Computed values

We ran GGA-PBE on B2 CoFe (space group Pm-3m, cubic) (P = 4.5 GPa) and found that its volume is 11 Å^3/atom. As measured, CoFe (Pm-3m) at ambient pressure has a volume of 11.66 Å³/atom (diffraction).

We ran vdW-DF2 on fluorite-type cobalt disilicide (space group Fm-3m, cubic) (under biaxial strain of -0.8% in the (001) plane) and found that its volume is 14 Å^3/atom. As measured, unstrained CoSi2 (Fm-3m) has a volume of 12.87 Å³/atom (diffraction).

We ran GGA-PBEsol on InAl3O6 (space group R3) (+2.4% biaxial strain in the (0001) plane) and found that its volume is 10 Å^3/atom.

When RbMn3TaO9 (space group P-6c2, hexagonal) is calculated with PBE+U, the volume is 17 Å^3/atom.